Within DFT (PBE), tetragonal La5Co4HgGa15 (No. 107) is found to have a unit cell dimension a of 4.340 angstrom and a lattice constant c of 52.52 angstrom.
Within DFT (PBE), monoclinic ordered In0.25Ga0.5Al0.25P (No. 6) (+1.5% (010) biaxial strain) is found to have a unit cell dimension a of 6.983 angstrom, a length of lattice vector b of 3.939 angstrom, a lattice constant c of 6.993 angstrom, a density of 3.709 g/cc, a mean NN distance of 2.421 angstrom and a minimum first-shell coordination distance d_min of Al of 2.384 angstrom.
orthorhombic MnFe3Pt2Pd2 (No. 47) (-1.2% [100] uniaxial strain) was studied in MACE-MPA-0 (machine-learned potential), where its average volume per atom equals 14.1 A^3/atom.
Within PET-OMAD-S+D3(BJ) (machine-learned potential), rhombohedral Mg2AsCl (No. 160) (+2.25% [0001] uniaxial strain) (remark: doubtful: it relaxed to a cell whose proportions differ from the given one's by over 8%) is found to have an elastic strain energy of 0.923 meV per atom and a uniaxial normal stress (compression negative) of 0.518 GPa.
Within DFT (PBE), orthorhombic BaMnPbBi (No. 44) (+2.4% [001] uniaxial strain) is found to have a unit cell dimension a of 4.524 angstrom, a length of lattice vector b of 4.617 angstrom, a lattice constant c of 25.49 angstrom, a density of 7.590 g/cc, a mean NN distance of 3.126 angstrom and a minimum first-shell coordination distance d_min of Ba of 3.575 angstrom.
Within DFT (PBEsol), a two-dimensional crystal of ZnH2O2 is found to have an electron affinity χ of 1.52 eV.
Within DFT (PBEsol), β-Si3N4 is found to have a static dielectric constant κ of 8.2. When it is measured, the static permittivity is 7.9 (ceramic, hot-pressed, at 10 GHz).
cubic HgSe2 (No. 205) (in the unit cell of HgS2) was studied in DFT (PBE), where its mean NN distance equals 2.491 angstrom and its Se-site bond distance averaged over the first neighbor shell equals 2.355 angstrom.
tetragonal TiTaW2Mo4 (No. 123) was studied in PET-OMAD-S (machine-learned potential), where its VRH shear modulus G equals 80.51 GPa, its Young's modulus (Voigt–Reuss–Hill average) equals 217.1 GPa, its elastic stiffness constant C11 equals 341.3 GPa, its elastic stiffness constant C12 equals 204.1 GPa, its elastic stiffness constant C13 equals 168.1 GPa and its elastic stiffness constant C33 equals 379.9 GPa.
tetragonal Ba2La2MnO6 (No. 139) was studied in PET-OMat-S (machine-learned potential), where its elastic stiffness constant C44 equals 56.03 GPa.
monoclinic CaZnO2 (No. 12) was studied in HSE06@PBE, where its theoretical band gap E_g equals 4.14 eV.
Within DFT (PBEsol), tetragonal CsO2 (at 1 GPa) is found to have an average volume per atom of 21.2 A^3/atom. As measured, CsO2 (I4/mmm) at ambient pressure has a volume of 24.55 Å³/atom (diffraction).
Within DFT (PBE), rutile-type ZrO2 is found to have a density of 5.259 g/cc, a mean NN distance of 2.110 angstrom, a unit cell dimension a of 4.889 angstrom, a lattice constant c of 3.256 angstrom and a mean Zr-site bond distance (CN = 6) of 2.111 angstrom. When ZrO2 (phase not stated) is measured, the density is 6.1 g/cm³ (ceramic, hot isostatically pressed).
tetragonal PtPd (No. 141) was studied in revPBE, where its DOS within ~0.2 eV of E_F equals 2.041 states/eV per atom and its average band velocity magnitude at E_F equals 2.537 10⁵ m/s.
Within r2SCAN meta-GGA, orthorhombic Li2PdSe2 (No. 71) (remark: doubtful) is found to have a directional harmonic mean hole mass ⟨1/m_h*⟩⁻¹ of 1.146 m_e.
Within PBE+U, LiErSe2 (R-3m) (-1.2% biaxial strain in the (0001) plane) is found to have a magnetization M of 0.75 μ_B/atom.
Ag4VAl3O8 (R-3m) was studied in PBE+U, where its average volume per atom equals 11.2 A^3/atom.
triclinic Si3GeN4SeO (No. 1) (-1.5% (100) biaxial strain) was studied in PBE0@PBE, where its theoretical E_g (direct) equals 5.755 eV.
monoclinic InAl2N3 (No. 9) (-2.25% (001) biaxial strain) was studied in HSE06@PBE, where its theoretical E_g (direct) equals 3.493 eV.
VSi2 (I4/mmm) was studied in DFT (PBE) (remark: doubtful: differences from other cells or methods may come from unequal k-meshes, smearings or other settings; without LO-TO splitting), where its highest optical phonon frequency at Γ equals 389 cm^-1.
Within DFT (PBE), CdHgCo4O8 (F-43m) is found to have an enthalpy of formation of -0.93 eV per atom.
orthorhombic ordered Hf0.25Zr0.75O2 (No. 21) was studied in DFT (PBEsol), where its VRH shear modulus G equals 39.98 GPa, its Young's modulus (Voigt–Reuss–Hill average) equals 111.9 GPa, its Poisson's ratio (Hill) equals 0.399, its polycrystalline P-wave velocity equals 6.476 km s⁻¹ and its transverse elastic wave velocity in the polycrystal equals 2.652 km s⁻¹.
Li2TaNbO6 (C2/m) was studied in r2SCAN meta-GGA (remark: doubtful: it includes the strain energy of another functional's geometry), where its energy relative to the C2 ordering equals -0.287 meV per atom.
Within optB88-vdW, orthorhombic Zr5HfN6 (No. 47) (remark: doubtful: it includes the strain energy of another functional's geometry) is found to have an enthalpy of formation of -1.98 eV per atom.
Within DFT-LDA, orthorhombic CrZn3As2Cl2 (No. 35) (+6.75% [010]/[001] shear strain) is found to have a magnetization M of 0.49 μ_B/atom.
Li4SrSe2Cl2 (P4/mmm) was studied in PBE0@PBE, where its theoretical E_g (direct) equals 4.865 eV.
TaWMo2 (P2/m) (+2% biaxial strain in the (001) plane) was studied in EAM (force field), where its elastic strain energy equals 17.36 meV per atom and its mean in-plane stress σ_∥ (positive = tensile) equals 8.374 GPa.
Within r2SCAN meta-GGA, rhombohedral ordered CdS0.5Te0.5 (No. 160) is found to have an average volume per atom of 30.2 A^3/atom.
Within optB88-vdW, rhombohedral PbCd3Te4 (No. 160) is found to have an average volume per atom of 39.4 A^3/atom.
Within PW91, monoclinic ordered RuGe0.5Si0.5 (No. 4) (-3% (001) biaxial strain, out-of-plane dimension fixed) (remark: doubtful: the gap is so narrow that the bands may be crossed or inverted) is found to have a theoretical band gap E_g of 0.06 eV. Experiment gives unstrained RuGe0.5Si0.5 (alloy, P213) a band gap of 0.2 eV (electrical transport).
Within DFT (PBE), rhombohedral Lu2Y (No. 166) is found to have a DOS within ~0.2 eV of E_F of 1.450 states/eV per atom and an average band velocity magnitude at E_F of 2.705 10⁵ m/s.
monoclinic ordered Ba0.5Ca0.5Mg2P2 (No. 10) (+3% (100) biaxial strain) was studied in r2SCAN meta-GGA, where its CBM effective mass equals 0.38 m_e.